Calculated properties

MnV4S8 (F-43m) was studied in r²SCAN, without spin-orbit coupling, over all directions, where its mean electron mass equals 2.12 m_e.

InSn2SbO8 (C2/c) was studied in r2SCAN, where its energy of formation equals -1.78 eV/atom.

Ra3Ac(BO3)3 (R-3) was studied in HSE06, where its theoretical band gap equals 5.43 eV.

Within r²SCAN with independent particles and HSE06's gap, where absorption reaches 1 per μm, Pb2Lu2O5 (P-4m2) (remark: by direct transitions alone, 0.50 eV above the indirect gap) is found to have a photon energy at which absorption reaches 1 per μm of 3.23 eV.

AlTiSbO6 (P42nm) was studied in r2SCAN, where its density equals 5.25 g/cm³, its energy above competing phases equals 10 meV/atom and its cohesive energy equals 5.72 eV/atom.

Within PBEsol, DyCu2Al2 (I4/mmm) is found to have a shear modulus of 45 GPa and a Young's modulus of 119 GPa.

Within r2SCAN, Ti3GeN2 (P63/mmc) is found to have an energy of formation of -1.50 eV/atom.

Within PBEsol, Ba4SrRh2Pd2Ge4H5F (Imm2) is found to have a density of 6.14 g/cm³ and a states at Fermi level of 0.27 per eV per atom.

Within r²SCAN+rVV10, InGeTe2(120) (P21/c) (remark: perhaps lowered by a distortion) is found to have a surface energy of 0.27 J/m2.

Within r2SCAN, Ni3GaO7 (P-1) is found to have a volume of 10.1 Å³/atom.

Within HSE06, Rb2ZnAlAs2Br (P3m1) is found to have a theoretical least direct gap of 0.97 eV.

Within r2SCAN, AgNpO4 (P21/c) is found to have an energy of formation of -2.00 eV/atom.

Ag2MgSnS4 (I-4) (bands: hse06, direction: fastest, kelvin: 300, field: 100, length: 50) was studied in ensemble Monte Carlo (on r²SCAN's valleys corrected by HSE06), where its maximum drift velocity of electrons equals 1.64 10⁷ cm/s, its field at which electrons reach 90% of their maximum velocity equals 47 kV/cm, its field at the electrons' peak velocity equals 66 kV/cm, its fall of the electrons' velocity between the field of its maximum and twice that field equals 26 %, its drift velocity of electrons at 100 kV/cm equals 1.43 10⁷ cm/s and its mean energy of electrons at 100 kV/cm equals 0.443 eV.

Nb3V3O8 (P-1) was studied in r²SCAN+DMFT at 600 K with no U on the anions, paramagnetic, at long wavelengths, where its long-wave refractive index by DMFT equals 3.19.

Within HSE06, ScGa3HO5 (C2/m) (temperature: 300) is found to have a lattice thermal conductivity in its best direction at 300 K by the Boltzmann equation in HSE06 of 24.85 W/(m K), a mean lattice thermal conductivity with one isotope of each element at 300 K by the Boltzmann equation in HSE06 of 13.18 W/(m K), a share of the heat-carrying phonons' scattering that is by four-phonon collisions at 300 K by the Boltzmann equation in HSE06 of 8.4 %, a free path beyond which half of the heat is carried at 300 K by the Boltzmann equation in HSE06 of 56.5 nm, a lattice thermal conductivity along a at 300 K by the Boltzmann equation in HSE06 of 6.15 W/(m K) and a lattice thermal conductivity along b at 300 K by the Boltzmann equation in HSE06 of 24.85 W/(m K).

Within r2SCAN, Hf7ZrO16 (P-1) is found to have a theoretical band gap of 4.50 eV.

Within HSE06, Ag2HgGeS4 (I-4) is found to have a theoretical least direct gap of 1.57 eV.

Within r2SCAN, Fe3ZnSn2 (P6/mmm) is found to have a net moment of 0.00 μB/atom.

MgAl2SnS5 (P-3m1) was studied in r²SCAN+rVV10, where its density equals 3.01 g/cm³, its energy above competing phases equals 63 meV/atom and its cohesive energy equals 4.28 eV/atom.

CaTh2O5 (P21/c) was studied in HSE06, where its theoretical band gap equals 5.62 eV.

Within r²SCAN+rVV10, the (0001) surface of KAl2GeAs (P3m1) (remark: may be polar) is found to have a surface energy of 0.58 J/m2.

Within r2SCAN, beta-zirconium nitride bromide is found to have a volume of 19.4 Å³/atom. As measured, ZrNBr (Pmmn) has a volume of 21.37 Å³/atom (diffraction).

Ga2Al6P6S3(100) (Cmc21) was studied in r2SCAN, where its surface energy equals 0.57 J/m2.

Within r²SCAN, of the electrons alone, at long wavelengths, Bi2In3Sb4S12Cl3 (C2/m) is found to have a birefringence of 0.314 and a refractive index of 3.047.